## titanium substituting for tungsten next to one hydrogen adatom in free-standing monolayer 2H-WS2
hybrid DFT (HSE06) results
q at EF = E_VBM + Eg/2: -1 e
most positive stable charge state: 0.00 e
lower end of the range of stable charges: -1 e

## (11-26) twin boundary in MoP of WC structure type
RPBE results
remark: not checked against measurements
γGB: 1.746 J/m2

## amorphous Al2O3 with 7.2 OH per nm², reaction MoCl5 → MoCl4* + Cl* at a full inhibitor layer of acetic acid (bound by AcOH + OH* → C2H3O2* + H2O; 5.4 per nm²), less one molecule per cell,, 1.11 nm² cell, gas at 10 Pa
transition-state theory on optB88-vdW//r²SCAN+rVV10 results
remark: not checked against measurements; a structure isn't fully relaxed; from a constrained structure, not a true saddle; one patch of a glass that a learned potential made; the reference layer relaxed to a lower form; the slab has a lower form; with estimated vibrations
decadic logarithm of the rate coefficient in s⁻¹ for reaction out of the adsorbed state at 400 °C: -6.4

## CaHg2 [P6/mmm]
RPBE results
lattice parameter a: 5.083 Å
c-axis lattice parameter: 3.731 Å
observed: a = 4.887, c = 3.573 Å (cell quoted from ICSD entry 58901)

## zinc-blende GaSb [F-43m], O on Sb's site, in the growth that favours it most, with chemical potentials relative to the elements of -3.56 eV for O and -0.38 eV for Sb
r²SCAN+rVV10 with HSE06 band edges results
remark: an unsure finite-size correction; not checked against measurements
formation energy (charge -1, Fermi level at VBM): 3.17 eV
formation energy (charge -2, Fermi level at VBM): 4.32 eV
formation energy (charge -3, Fermi level at VBM): 5.11 eV

## Ti3Rh5 [Pbam], r2SCAN structure, axes c < a < b
PBEsol + Boltzmann transport with a constant mean free path results
remark: the same calculation in r2SCAN missed its lab check
ordinary Hall effect (OHE) coefficient in a weak a-axis magnetic field at 295 K (negative for electrons): 4.24 ×10⁻¹⁰ m³/C
low-field Hall coefficient R0 for H ∥ b at T = 295 K: 0.483 ×10⁻¹⁰ m³/C
weak-field ordinary Hall constant at 295 K for a c-axis field (positive if hole-like): 4.70 ×10⁻¹⁰ m³/C
direction-averaged ordinary low-field Hall coefficient RH at 295 K (negative for electrons): 3.14 ×10⁻¹⁰ m³/C

## reorganized form of the bare monoclinic HfO2 (001) facet after HBr adsorption to a coverage of 8.5 nm⁻², removal of one surface atom as HfBr4(g), 1.05 nm² slab cell
RPBE//r²SCAN+rVV10 results
remark: not checked against measurements; a rebuilt layer, which a real surface needn't reach; an upper bound
E_removal (easiest site found, any ligands from the surface): -0.31 eV

## CH3CCH* → CH2CCH* + H* on the Si-terminated CoSi2(111) surface
r²SCAN+rVV10//rev-vdW-DF2 results
remark: the same calculation in rev-vdW-DF2 missed its lab check
activation barrier relative to the adsorbed reactant: 1.52 eV
transition-state energy referenced to the vapor-phase reactant: -1.17 eV

## peracetic acid (PAA) oxidation of the Si–Si bond of the Si model cluster SiH2(OH)–SiH(SiH3)2 in aqueous solution, 3 additional explicit waters, etchant concentration 1 mol L⁻¹, via a stepwise oxidation mechanism, not the lowest route located
LC-ωPBE-D3(BJ)/SMD//B3LYP-D4 results
remark: this method missed its lab check
activation free energy at 25 °C (largest rise from the reactants or any earlier minimum): 101.3 kJ mol⁻¹

## the gas-phase reaction TiCp(OMe)3 + SiH4 → TiCpH(OMe)2 + SiH3(OMe)
transition-state theory on CCSD(T)//PBE0-D3(BJ) results
remark: not checked against measurements
log10 of the pseudo-first-order rate coefficient (s⁻¹) at 200 °C under 100 Pa of the co-reactant: -3.9
log10 of the pseudo-first-order rate coefficient (s⁻¹) at 300 °C under 100 Pa of the co-reactant: -3.0
log10 of the pseudo-first-order rate coefficient (s⁻¹) at 400 °C under 100 Pa of the co-reactant: -2.3

## rhodium–iodine neutral-atom pair in isolation, lowest state identified, atoms colliding head-on, vs. initial relative kinetic energy
scalar-relativistic ωB97M-V results
remark: not checked against measurements
classical turning point at 1 eV: 1.942 Å
classical turning point at 3 eV: 1.861 Å
classical turning point at 10 eV: 1.695 Å
classical turning point at 30 eV: 1.487 Å
classical turning point at 100 eV: 1.225 Å
classical turning point at 300 eV: 0.975 Å

## clean (110) surface of NiAl, Cl atom (in Cl3Si; bonded to Si, and to Al of the surface) of reacted SiCl4 (split into Cl3Si (on Al and Ni) and Cl (on Al and Ni)), 1.08 nm⁻² coverage
r²SCAN+rVV10 results
remark: other products may be lower
r(Cl-Si): 2.17 Å
chlorine–aluminum bond distance to the surface: 2.61 Å
height z (z = 0 at the top heavy atom of the adsorbate-free surface): 2.7 Å

## reaction Rh(EtCp)(chd)* → Rh(cyclo[C(CHCH3)CHCHCHCH])(chd)* + H* on Rh(211), chd: 1,3-cyclohexadiene
RPBE//rev-vdW-DF2 results
remark: this method puts whole depositions too far uphill
reaction energy with each species adsorbed separately: -1.24 eV

## non-crystalline Ga-Zn oxide of metal composition Ga:Zn = 1:1, Ga atom (neighbours O at 1.83, 1.84, 1.85 and 1.89 Å; nearest metal Zn at 3.00 Å; 3.2 Å from the defect) at interstitial H (charge 0; as H on metal; nearest metals Zn at 1.7 Å, Zn at 1.8 Å, Ga at 3.2 Å, Ga at 3.3 Å and Ga at 3.3 Å)
DFT (r2SCAN) results
remark: a learned potential made the glass; the structure isn't a minimum in HSE06; this method's Ga and In couplings were 30 to 70% too small in two measured radicals; the isotropic part lacks core polarization; this form is never the stable one in HSE06
Ga-69 isotropic HFCC: -24.3 MHz
principal ⁶⁹Ga hyperfine coupling constant of smallest magnitude: -23.1 MHz
principal ⁶⁹Ga hyperfine coupling constant of intermediate magnitude: -24.3 MHz
largest-magnitude ⁶⁹Ga A-tensor principal component: -25.4 MHz

## the gas-phase insertion GeH4 + SiCl2 → GeH3SiHCl2
CCSD(T)//ωB97X-D3(BJ) results
remark: the same calculation in ωB97M-V missed its lab check on activation energies; its basis overbinds saddles with such heavy atoms, so the barrier is probably too low
298 K activation enthalpy for the singlet channel measured from the separated-reactant asymptote: 86.7 kJ mol⁻¹

## amorphous WO3 with 4.1 OH per nm² (a model of tungsten's native oxide), reaction MoF6 → MoF5* + F*, 1.46 nm² cell, gas at 10 Pa
transition-state theory on ωB97M-V//r²SCAN+rVV10 results
remark: r2SCAN+rVV10 missed its lab check on sticking probabilities; from a constrained structure, not a true saddle; one patch of a glass that a learned potential made; the product can fall back, so it assumes a further step that takes 1 s; with estimated vibrations
log10 of the site-normalised net rate (s⁻¹) at 150 °C, parallel reactions not considered: -1.6
log10 of the site-normalised net rate (s⁻¹) at 250 °C, parallel reactions not considered: -3.7
log10 of the site-normalised net rate (s⁻¹) at 350 °C, parallel reactions not considered: -5.2
log10 of the site-normalised net rate (s⁻¹) at 450 °C, parallel reactions not considered: -6.2

## Si4O5N2 on (001) silicon, Si dangling bond (backed by three Si, a model of the Pb1 centre) near the interface, z = 1.1 Å into Si, with z = 0 at interface 2
DFT (r2SCAN) results
remark: one site in one model; shallow levels aren't counted
equilibrium charge state for any Fermi level position in the Si gap: 0.00 e

## anatase TiO2 with 2 In for Ti and 1 W for Ti in 8 formula units, lowest arrangement found, stress-free, space group P1, the ideal anatase cell's axes a ≤ b
DFT (PBEsol) results
remark: not checked against measurements
lattice parameter a: 3.835 Å
unit-cell edge length b: 3.852 Å
c-axis lattice constant: 10.004 Å
Vf.u.: 36.94 Å3
maximum angular distortion of the unit cell from 90°: 0.6 degrees

## the aqueous oxidation of the Ge-Ge bond of Ge(GeH3)(SiH3)(OH)-GeH3 (a cluster model of SiGe) by H2O2, 3 further explicit waters, etchant at 1 mol/L, multistep oxidation
LC-ωPBE-D3(BJ)/SMD//B3LYP-D4 results
remark: this method missed its lab check
G_rel of the reactant complex (RC) at 25 °C, with the infinitely separated reactants set to zero: 18.8 kJ mol⁻¹
relative Gibbs energy of the intermediate adduct (25 °C, separated reactants taken as zero): 114.8 kJ mol⁻¹
Gibbs energy at 25 °C of the second activated complex (formation of Ge–O, scission of Ge–Ge and O–O, transfer of hydrogen) taking the separated reactants as zero: 172.0 kJ mol⁻¹
G_rel of the product complex (25 °C, reference: infinitely separated reactants): -347.8 kJ mol⁻¹

## methylated amorphous SiO2 (a model of SiOCH), with 2.8 Si-CH3 and 1.4 OH per nm², reaction OctSH → C8H17S* + H* (by S-H scission, opening one of the surface's Si-O bonds; OctSH = 1-octanethiol), 2.90 nm² cell
r²SCAN+rVV10 results
remark: this method missed its lab check on barriers; one patch of a glass that a learned potential made; the slab may have a lower form
transition-state energy relative to the adsorbed state: 1.45 eV
ETS relative to the separated reactants: 0.56 eV

## bare InP(110), Cl atom (bonded to In of the surface) of reacted HCl (split into Cl (on In) and H (on P)), coverage 0.68 per nm²
PBEsol ΔSCF on r²SCAN+rVV10 geometries results
remark: its lab check passed, but had no case like this; other products may be lower
Cl 2p3/2 binding energy (referenced to the vacuum level of the adsorbate-free surface, calibrated to one measured line): 202.44 eV

## non-crystalline Ga-Zn oxide of metal composition Ga:Zn = 1:2, O atom (bonded to 1 Ga and 3 Zn; 3.66 Å from the defect) at interstitial H (charge -1; as H on metal; nearest metals Zn at 1.6 Å, Zn at 1.6 Å, Zn at 2.6 Å, Zn at 2.8 Å and Zn at 3.5 Å)
DFT (r2SCAN) results
remark: such values missed their lab check; a learned potential made the glass; usually not the lowest form at this charge; includes a lasting rearrangement of the glass
C_Q(¹⁷O): -1.88 MHz
EFG asymmetry parameter η: 0.77

## anatase TiO2 with 1 Te for Ti in 16 formula units, stress-free, space group P-4m2, the ideal anatase cell's axes a ≤ b, single domain at 0 K and fixed strain
DFT-LDA results
remark: the same calculation in r2SCAN+rVV10 missed its lab check; functionals give different space groups; the gap is narrow, which makes responses unsure
differential permittivity along b averaged over fields from −1 to +1 MV/cm: 64.2
induced polarization ΔP along b at E = 1 MV/cm: 5.60 μC cm⁻²
dielectric energy density at an applied field of 1 MV/cm in the b direction: 2.78 J/cm³

## adsorbed Cr(CO)6 on clean Pnma NiSi(010), with b the shortest cell edge, undissociated, 0.89 molecules/nm²
rev-vdW-DF2 results
remark: not checked against measurements; the thin slab distorts; the surface is metastable, as it has a lower form; at best metastable, as a reacted form is lower in r2SCAN+rVV10
adsorption energy, negative when adsorption is favourable: -0.82 eV

## non-crystalline In-Ga oxide of metal composition In:Ga = 1:5, Ga atom (neighbours O at 1.80, 1.85 and 1.93 Å; H at 1.59 Å; nearest metal Ga at 2.72 Å; 1.59 Å from the defect) at an O vacancy holding one H (charge +1; as H on metal; the missing O was bonded to 3 Ga; nearest metals Ga at 1.8 Å, Ga at 2.2 Å, Ga at 2.3 Å, Ga at 2.8 Å and Ga at 3.4 Å)
HSE06 on r²SCAN geometries results
remark: such values missed their lab check; a learned potential made the glass
⁷¹Ga quadrupole coupling C_Q (eQV_zz/h): -23.6 MHz
EFG asymmetry parameter η: 0.70

## gaseous CF2ICF2I, name: tetrafluoro-1,2-diiodoethane
binary-encounter-Bethe (BEB) theory on Hartree-Fock orbitals with an ωB97M-V threshold results
remark: not checked against measurements
σ_max (total electron-impact ionization): 15.2 Å²
incident electron energy at maximum ionization cross section: 80 eV

## a-InGaZnO (In:Ga:Zn = 2:1:1), O atom (bonded to 1 In and 2 Ga; 2.74 Å from the defect) at an O vacancy holding one H (charge +1; as H on metal; the missing O was bonded to 3 In and 1 Ga; nearest metals In at 2.0 Å, Ga at 2.0 Å, In at 2.7 Å, In at 3.3 Å and Ga at 3.6 Å)
DFT (r2SCAN) results
remark: not checked against measurements; a learned potential made the glass; without the cell's charged background, about 0.2 eV higher per unit of positive charge; with the core hole its sign may differ
O 1s binding energy shift without final-state effects, relative to the O average in the defect-free film: 0.00 eV
ΔEB(O 1s, initial state) with respect to the same site in the defect-free cell: -0.15 eV

## bare Mo(110) versus β-Si3N4(0001) with 6.0 Cl and 6.0 NH per nm², initial uptake of Mo(CO)6 with no inhibitor, precursor partial pressure 10 Pa
transition-state theory on optB88-vdW//r²SCAN+rVV10 (no better than guessing on published processes) results
remark: r2SCAN+rVV10 missed its lab check on sticking probabilities; first steps on ideal surfaces, not a film's selectivity; this approach missed its lab check on selectivity; uptake on Mo(110) may be too high
log10 of the uptake rate on Mo(110) over that on chlorinated Si3N4 (150 °C): 16.4
log10 of the uptake rate on Mo(110) over that on chlorinated Si3N4 (250 °C): 13.9
log10 of the uptake rate on Mo(110) over that on chlorinated Si3N4 (350 °C): 12.2

## reaction BH2(g) + e⁻ → BH(g) + H⁻(g)
ωB97M-V//ωB97X-D3(BJ) results
remark: not checked against measurements
thermochemical reaction threshold ΔE(0 K): 2.70 eV

## GaN, Ru-for-Ga substitution (Ru_{Ga}), μ_tot(q = +1) = 0 μB, μ_tot(q = 0) = 1 μB
HISS results
total mass-weighted distortion ΔQ (+1/0): 1.49 amu^½ Å
largest single-atom relaxation between charge states +1 and 0: 0.14 Å

## iPrOH adsorbed on bare Co(0001), undissociated, 1.19 molecules/nm²
r²SCAN+rVV10 results
surface preparation energy (distortion to the adsorption geometry): 0.08 eV
ΔE_def of the adsorbate: 0.04 eV
adsorbate-slab interaction energy, excluding deformation energies: -0.96 eV
dispersion component of the adsorption energy from the nonlocal correlation functional: -0.35 eV

## Si vacancy on the Si-terminated C49-HfSi2(021) surface, non-reconstructed surface
DFT (r2SCAN) results
remark: not checked against measurements; another, rearranged cut of this plane is lower; this ideal face wouldn't be stable in equilibrium
attempt frequency ν0 (Vineyard) across [100]: 19 THz
TS imaginary frequency, magnitude, across [100]: 2.9 THz